First-principles data

Calculations on InPbCsCl6 in P312 (ε_biax = -1.5% in the (0001) plane) with HSE06 hybrid DFT yield a computed minimum vertical band gap of 4.774 eV, a strain energy of 1.573 meV per atom and a direction-averaged in-plane stress σip (positive for tension) of -0.410 GPa.
With PBEsol+D3, we obtain for Ag3PS4 in I-42m (ε_biax = -1% in the (001) plane) a computed minimum vertical band gap of 1.387 eV. When unstrained Ag3PS4 (Pmn21) is measured, the optical gap is 2.43 eV (at room temperature, by diffuse reflectance).
Calculations on ZrS2 in P6_3mc (ε_biax = -1% in the (0001) plane) with HSE06+D3 yield a computed minimum vertical band gap of 2.553 eV, an orientationally averaged effective hole mass (harmonic average) of 0.392 mₑ, a strain energy of 2.521 meV per atom and a direction-averaged in-plane stress σip (positive for tension) of -1.648 GPa.
Calculations on Na2SrSnSe4 in I-42m with GW (G0W0 from HSE06) yield a computed minimum vertical band gap of 3.679 eV.
Calculations on Bi2Si2O7 in C2/m (ε_biax = -0.5% in the (001) plane) with r2SCAN meta-GGA yield a computed minimum vertical band gap of 2.850 eV.
Calculations on AuAl3O6 in P-1 (at 6 GPa) with DFT (PBEsol) yield a computed minimum vertical band gap of 1.849 eV.
Calculations on C18H4Br4N4S4 in P-1 (at 2 GPa) with HSE06+D3 yield a computed minimum vertical band gap of 1.993 eV.
Calculations on SnTi2Pb3O9 in Cm (-4.5% [001] uniaxial strain) with HSEsol yield a computed minimum vertical band gap of 3.602 eV.
Calculations on KCl with HSE06@PBE yield a computed minimum vertical band gap of 6.548 eV. Experimentally, it has a band gap of 8.7 eV.
With DFT-LDA, we obtain for AlCsSe3 in Cc a computed minimum vertical band gap of 1.770 eV.
Calculations on Si2H7NS in Cc (ε_biax = -0.75% in the (001) plane) with optB86b-vdW (remark: doubtful: the cells may differ in a second way, such as a distortion that only some of them made, so their differences needn't come from the stated change) yield a computed minimum vertical band gap of 3.023 eV.
Calculations on ZnCdSSe in P6_3mc with r2SCAN meta-GGA yield a computed minimum vertical band gap of 1.658 eV. Experiment gives Cd0.5Zn0.5S0.5Se0.5 (wurtzite, P63mc) a band gap of 2.45 eV (film, 300 K, optical transmission).
With DFT-LDA, we obtain for SbS2 in C2/m (ε_biax = -1.5% in the (001) plane) a computed minimum vertical band gap of 1.281 eV.
Calculations on SiGe5O12 in Cm (at 3 GPa) with GW (G0W0 from HSE06) yield a computed minimum vertical band gap of 7.325 eV.
With HSE06 hybrid DFT, we obtain for Zn2CdSe2Te in P3m1 (with the lattice vectors of MgZn2Se2Te) a computed minimum vertical band gap of 0.810 eV and an orientationally averaged effective hole mass (harmonic average) of 0.344 mₑ.
Calculations on Cd3Mg3S4Se2 in P3m1 (ε_biax = -1.5% in the (0001) plane) with GLLB-SC yield a computed minimum vertical band gap of 2.648 eV.
Calculations on BiBaSe2F in P4/nmm (+0.5% [110] uniaxial strain) with evGW0@r²SCAN yield a computed minimum vertical band gap of 0.762 eV.
Calculations on α-V2O5 (+2.25% shear, axes [010] and [001]) with WC yield a computed minimum vertical band gap of 1.954 eV. As measured, unstrained V2O5 (Pmmn) has a smallest direct gap of 2.3 eV (powder, diffuse reflectance).
Calculations on Al2In2P3Sb in Cm with r²SCANh yield a computed minimum vertical band gap of 1.256 eV.
Calculations on Al3Ra2BaSi3H3 in R3 with revPBE0 yield a computed minimum vertical band gap of 2.314 eV.
With DFT-LDA, we obtain for Ni2Pt3Ti5Ge5 in C2 (at 5 GPa) a computed minimum vertical band gap of 0.879 eV.
Calculations on Ca6SnSiNF in F-43m with r²SCAN+SOC yield a computed minimum vertical band gap of 0.323 eV.
With DFT (PBEsol), we obtain for Pb5STe2Se2 in Imm2 a computed minimum vertical band gap of 0.200 eV.
With HSE06+D3(BJ), we obtain for BTe in P-3m1 a computed minimum vertical band gap of 3.370 eV and a median energy of optical transitions of 5.634 eV.
Calculations on Cu3Sc3SiSe8 in P-4 (on the lattice of Cu3Ga3SiSe8) with LC-ωPBE yield a computed minimum vertical band gap of 7.758 eV.
With GW (G0W0 from r²SCAN), we obtain for a 2D form of GeBi2Se4 a computed minimum vertical band gap of 1.012 eV.
With HSE03, we obtain for Cu2ZnSnS4 in I-42m (+1.5% uniaxial strain along [110]) a computed minimum vertical band gap of 1.050 eV.
With HSE06 hybrid DFT, we obtain for Al2Ga3P4As in R3m (with the lattice vectors of Ga3Al2P4Sb) a computed minimum vertical band gap of 2.141 eV.
With HSEsol, we obtain for Ti2SrBaO6 in P4mm (ε_biax = +1.6% in the (001) plane) a computed minimum vertical band gap of 3.368 eV. In the lab, Ti2SrBaO6 (alloy, Pm-3m) shows a smallest direct gap of 3.96 eV (film, optical transmittance).
Calculations on C4H6N2O4 in P-1 (at 1 GPa) with r²SCAN+D3(BJ) yield a computed minimum vertical band gap of 3.437 eV.
Calculations on C7H3F2N in P2_1/m (at 3 GPa) with r²SCAN+D3(BJ)-ATM yield a computed minimum vertical band gap of 3.351 eV.
Calculations on Se2Te in C2 with HSE06+D3 (remark: doubtful: it relaxed to a cell whose proportions differ from the given one's by over 8%) yield a computed minimum vertical band gap of 1.845 eV, a Voigt–Reuss–Hill shear modulus of 9.22 GPa, an E_Hill of 22.43 GPa and a Poisson's ratio νH in the Hill approximation of 0.216.